DFT results

CsRbBi2F8 (space group P2/m)
functional: PBEsol
average high-frequency dielectric constant: 2.788

α-SnSe (space group Pnma), isolated sheet, 3 layers
functional: HSE06@PBE
calculated energy band gap: 1.1 eV
measured: SnSe (alpha phase, Pnma): band gap = 1.4 eV (few layers, film, 6 layers, 4.2 K, scanning tunneling spectroscopy)

rock-salt LaAs (space group Fm-3m)
functional: PBE
remark: doubtful
N(E) within ~0.4 eV of EF: 0.130 states/eV per atom

Ni2Si (space group Pnma), (001) surface, 14.0 Å film
functional: PBEsol
N(E) within ~0.2 eV of EF: 0.464 states/eV per atom

Mn₄Pt₅Ni₇ (space group Cmm2)
functional: PET-OMat-S (machine-learned potential)
VRH shear modulus G: 89.05 GPa
modulus of elasticity (Hill average): 226.9 GPa
highest zone-center phonon frequency of the computed cell: 268.4 cm⁻¹

Zn5S3SeTe (space group Imm2), neutral Se-on-S antisite (site 2 of 3), 30-atom cell, from the pure elements
functional: PBEsol
formation energy E_f: 0.3 eV

PdNiSi2 (space group P21)
functional: LDA
N(E) within ~0.2 eV of EF: 0.301 states/eV per atom

HfSiO₄ (001) surface (space group P2₁/c), 5.0 Å film
functional: HSE06@PBE
electron affinity (EA): 2.4 eV

ZrTaNb₂N₄ (space group P6̄m2), neutral Zr vacancy defect (v_Zr), 32-atom cell, from the pure elements
functional: MACE-MPA-0 (machine-learned potential)
formation energy E_f: 2.1 eV

Mg₈As₄Br₃Cl (space group R3̄m)
functional: PBE+D3
remark: doubtful: the cell and its end members may not have kept one structure
ΔE_mix vs. R3̄m Mg₂AsBr and R3̄m Mg₂AsCl: 2.414 meV/atom

Ta₂NbC₃ (101̄1) surface (space group P6̄2m), 10.0 Å film
functional: r²SCAN
N(E) within ~0.2 eV of EF: 0.335 states/eV per atom

Ta₃Ge₂Si₄ (001) surface (space group C222), 20.0 Å film
functional: PBE
mean nearest-neighbour (NN) spacing: 2.578 Å
distance between the top and bottom atomic planes of the slab: 18.14 Å
min. internuclear distance: 2.508 Å

In (space group I4/mmm), (001) surface, 6.7 Å film
functional: PBEsol
surface energy per unit area: 0.5 J/m²
measured: In (I4/mmm): mean surface energy = 0.674 J/m² (high temperature, near melting point)

Cd₂InGa₃O₈ (space group R3̄m)
functional: HSE06@PBE
calculated energy band gap: 2.7 eV

Tl2O (space group R-3m), sheet, 2 layers
functional: LDA (VWN)
calculated energy band gap: 0.9 eV

PtCuSn2 (space group Pnnm), (010) surface, 3.5 Å film
functional: LDA
N(E) within ~0.2 eV of EF: 0.404 states/eV per atom

Cd₃SeTe₂ (010) surface (space group Imm2), 13.5 Å film
functional: LAK
valence band maximum below the vacuum level: 5.6 eV

VFeSb (space group F-43m), (110) surface, 10.1 Å film
functional: LDA
remark: doubtful: it includes the strain energy of another functional's geometry
surface energy per unit area: 2.3 J/m²

Al₃P₂As (112̄0) surface (space group P3m1), 7.8 Å film
functional: PBEsol
valence band maximum below the vacuum level: 5.6 eV

TlAlPAs (space group P3m1)
functional: r²SCAN
a-axis length: 4.106 Å
length of lattice vector c: 6.842 Å
volumetric mass density: 5.606 g/cm³
mean nearest-neighbour (NN) spacing: 2.494 Å
min. internuclear distance: 2.452 Å

3R-MoTe2 (space group R3m), sheet, 1 layer
functional: r²SCAN
remark: doubtful: it includes the strain energy of another functional's geometry
ΔEf: -0.3 eV per atom

Cs₂PtH₃F₃ (space group Fmm2)
functional: r²SCAN
a-axis length: 8.464 Å
b-axis length: 9.287 Å
length of lattice vector c: 8.908 Å
volumetric mass density: 4.941 g/cm³
mean nearest-neighbour (NN) spacing: 2.069 Å
min. internuclear distance: 1.539 Å

MnHg2S3 (space group I-4m2), Bi substituting for Hg, 1 in 8
functional: PBEsol
ΔE_sub: 0.8 eV

L12 LaPd3 (space group Pm-3m), (111) surface, 12.2 Å film
functional: PBEsol
calculated energy band gap: 0.0 eV
measured: bulk LaPd3 (Pm-3m): band gap = 0 eV (a metal, no gap)